Calculated properties

Calculations on Hf3TiIn in Imm2 (+3% uniaxial strain along [100]) with DFT (PBEsol) yield a volume of 21 Å³ per atom.
Calculations on orthorhombic Sn$_{2}$Ag$_{2}$Ca in #69 with DFT (PBEsol) yield a volume of 24 Å³ per atom.
With DFT-LDA, we obtain for YTlGeBr6 in P312 a volume of 32 Å³ per atom.
Calculations on CdLaCuGa2 in I-4m2 with r2SCAN meta-GGA yield a volume of 20 Å³ per atom.
Calculations on Rb2AgAlCl6 in Fm-3m with r2SCAN meta-GGA yield a volume of 26 Å³ per atom.
With r²SCAN+rVV10, we obtain for F in I4/m a volume of 15 Å³ per atom.
With DFT (PBEsol), we obtain for TiSiC2 in R3m (+0.5% uniaxial strain along [0001]) a volume of 12 Å³ per atom.
With DFT (PBEsol), we obtain for RhPd in P4/mmm a volume of 14 Å³ per atom.
Calculations on rhombohedral In$_{3}$YO$_{6}$ in #146 with HSEsol yield a volume of 13 Å³ per atom.
With WC, we obtain for tetragonal InZn$_{2}$LaMg in #119 a volume of 22 Å³ per atom.
With MACE-MPA-0+D3(BJ) (machine-learned potential), we obtain for rhombohedral Zn$_{2}$SrTeO$_{6}$ in #148 a volume of 14 Å³ per atom.
Calculations on 3R-MoS2 in R3m (+3% uniaxial strain along [0001]) with r²SCAN+D3(BJ) yield a volume of 18 Å³ per atom. In the lab, unstrained MoS2 (R3m) shows a volume of 17.73 Å³/atom (diffraction).
Calculations on monoclinic GaLaSe$_{2}$ in #4 (at 2 GPa) with DFT (PBEsol) yield a volume of 23 Å³ per atom.
Calculations on orthorhombic Al$_{2}$In$_{2}$N$_{3}$Sb in #25 with HSE06 hybrid DFT yield a volume of 18 Å³ per atom.
With r²SCAN+SOC, we obtain for hexagonal Ti$_{2}$MgB$_{6}$ in #191 a volume of 9 Å³ per atom.
Calculations on orthorhombic CuSi in #71 with GAM yield a volume of 14 Å³ per atom.